{"compound": "ordered Ge0.5Si0.5S2", "space_group": "I-4", "method": "TASK", "CBM effective mass [mₑ]": 0.97}
{"compound": "TlCsO2", "space_group": "R-3m", "method": "r²SCAN", "atomic volume [Å^3/atom]": 18}
{"compound": "InAg3Zr4", "space_group": "P4/mmm", "method": "PBEsol", "theoretical density [g/cm^3]": 8.541, "mean nearest-neighbor separation [Å]": 3.000, "unit-cell edge length a [Å]": 4.256, "c-axis lattice parameter [Å]": 8.622, "average distance from the Ag site to its 12 nearest neighbors [Å]": 3.016}
{"compound": "lead monotelluride", "space_group": "P6_3/mmc", "method": "LC-ωPBE+SOC", "atomic volume [Å^3/atom]": 34, "experiment": "PbTe (Fm-3m): volume = 33.60 Å³/atom (diffraction)"}
{"compound": "ordered SnMoS0.5Se3.5", "space_group": "P3m1", "system": "fixed Ti2Mo2SSe7 cell", "method": "HSE06", "DOS within ~0.4 eV of EF [states/eV per atom]": 0.247}
{"compound": "ordered In0.25Ga0.75P0.5As0.5", "space_group": "P3m1", "method": "HSE06", "remark": "without LO-TO splitting", "maximum zone-center phonon frequency (no LO-TO splitting) [cm⁻¹]": 372}
{"compound": "Tl2CuAgS4", "space_group": "I-4", "method": "PET-OMAD-S (machine-learned potential)", "stiffness matrix element C44 [GPa]": 27.00, "polycrystalline Poisson's ratio ν (Hill average)": 0.370, "vL (polycrystal) [km s⁻¹]": 3.649, "isotropic aggregate VS [km s⁻¹]": 1.659, "Debye temperature from elastic constants [K]": 195.0}
{"compound": "NbVO4", "space_group": "Cmm2", "method": "PBEsol", "atomic volume [Å^3/atom]": 11}
{"compound": "Sn2Mg", "space_group": "R-3m", "method": "HSE06", "theoretical energy gap [eV]": 0.0}
{"compound": "CdSr2P2", "space_group": "Cmc2_1", "method": "r²SCAN", "CBM effective mass [mₑ]": 0.19}
{"compound": "Sn5GeSi3C3", "space_group": "Cm", "system": "+1% (010) biaxial strain", "method": "PBEsol", "remark": "without LO-TO splitting", "maximum zone-center phonon frequency (no LO-TO splitting) [cm⁻¹]": 560}
{"compound": "Ta2HfS5Se", "space_group": "P3m1", "method": "LDA", "E_form [eV per atom]": -1.3}
{"compound": "AgPdCuSn", "space_group": "I-4m2", "method": "LDA (VWN)", "DOS within ~0.2 eV of EF [states/eV per atom]": 0.380, "Fermi-surface average of vF [10⁵ m/s]": 8.643}
{"compound": "Ti2As", "space_group": "P-62m", "method": "HSE06", "theoretical energy gap [eV]": 0.0}
{"compound": "CuSrPF", "space_group": "P4/nmm", "method": "PBEsol", "bulk modulus [GPa]": 75}
{"compound": "ordered In0.5Al0.5MoO4", "space_group": "P-3m1", "method": "PBEsol", "remark": "without LO-TO splitting", "maximum zone-center phonon frequency (no LO-TO splitting) [cm⁻¹]": 992}
{"compound": "AlIn5P4Sb2", "space_group": "P3m1", "system": "under uniaxial strain of -0.75% in the [1-100] direction", "method": "HSE06", "theoretical energy gap [eV]": 0.0}
{"compound": "LiNaH4O2BrI", "space_group": "Pm", "system": "at 4 GPa", "method": "r²SCAN", "maximum first-shell bond length around lithium [Å]": 1.953, "relative change in volume ΔV/V0 [%]": -13.74}
{"compound": "WTaN2", "space_group": "Cmc2_1", "method": "r²SCAN+SOC", "DOS within ~0.2 eV of EF [states/eV per atom]": 0.402}
{"compound": "Ir3Ru3MoTi", "space_group": "P4mm", "method": "PET-OMat-S (machine-learned potential)", "isotropic shear modulus μ (Hill approximation) [GPa]": 147.2, "E_Hill [GPa]": 373.7, "stiffness matrix element C11 [GPa]": 404.0, "stiffness matrix element C12 [GPa]": 206.2, "stiffness matrix element C13 [GPa]": 203.8, "stiffness matrix element C33 [GPa]": 396.7}
{"compound": "SnPb4Se2Te3", "space_group": "R3m", "method": "PET-MAD-S 1.6 (machine-learned potential)", "bulk modulus [GPa]": 41}
{"compound": "Cu2ZnGeSeS3", "space_group": "Cm", "method": "PBEsol", "isotropic shear modulus μ (Hill approximation) [GPa]": 34.03, "E_Hill [GPa]": 89.61, "maximum phonon frequency at Γ (simulation cell) [cm⁻¹]": 357.4, "alloy formation enthalpy from the I-42m parent compounds Cu2ZnGeSe4 and Cu2ZnGeS4 [meV/atom]": 4.095, "polycrystalline Poisson's ratio ν (Hill average)": 0.317, "vL (polycrystal) [km s⁻¹]": 5.125}
{"compound": "ZnPt2Rh", "space_group": "Cmmm", "system": "-4.5% (001) biaxial strain", "method": "r²SCAN", "theoretical energy gap [eV]": 0.0}
{"compound": "discandium carbide", "space_group": "R-3m", "method": "r²SCAN", "E_form [eV per atom]": -0.6}